[HSE06] AgCu2In (Ama2): calculated band gap Eg = 0.00 eV
[HSE06] sodium aurate (Cmcm): unit cell dimension a = 3.696 Å, cell parameter along the b axis = 11.25 Å, lattice constant c = 5.865 Å, density ρ = 6.860 g/cc, average nearest-neighbor distance ⟨dNN⟩ = 2.086 Å
[r²SCAN+D3(BJ)] N (P42/mnm): ΔE relative to Immm = -2.45 meV per atom
[LDA] silicon(II) sulfide (Cmc21), +3% biaxial strain parallel to (010): electronic density of states near the Fermi level (within about 0.2 eV) = 0.055 states/eV per atom
[HSE06] Ba2LaO6Ru (P-1), +1% biaxial strain parallel to (100) (remark: not the ground state): calculated band gap Eg = 2.22 eV
[MACE-MPA-0 (machine-learned potential)] rhombohedral double perovskite Ba2BiO6Sb: formation energy per atom = -2.20 eV atom⁻¹
[AM05] BiLaMg2O6 (R-3): lowest optical phonon frequency at Γ (imaginary shown as negative) = 92.19 cm^-1
[r²SCAN] CdPb4SSe4 (I-4m2): formation energy per atom = -0.49 eV atom⁻¹
[PET-MAD-S 1.6 (machine-learned potential)] SnPb2ZnSeTe3 (Pm): average volume per atom = 32.8 A^3/atom
[HSE06] AgI3 (R-3m): average volume per atom = 40.8 A^3/atom
[r²SCAN] Al5Ni4Pt (P4/mmm): electronic density of states near the Fermi level (within about 0.2 eV) = 0.392 states/eV per atom
[PBE0] Mg4SeTe3 (P63mc): calculated band gap Eg = 3.84 eV
[HSEsol] FK3O4 (I4/mmm) (remark: without LO-TO splitting): ω_max(Γ) = 1303 cm^-1
[HSEsol] Al4CuIr2 (R-3m): calculated band gap Eg = 0.00 eV
[HSE06] cesium hexafluorotitanate(IV) (P-3m1): average volume per atom = 19.4 A^3/atom; vs measured: volume = 18.59 Å³/atom (295 K, diffraction)
[rSCAN] zirconium monogermanide (Fm-3m): formation energy per atom = -0.86 eV atom⁻¹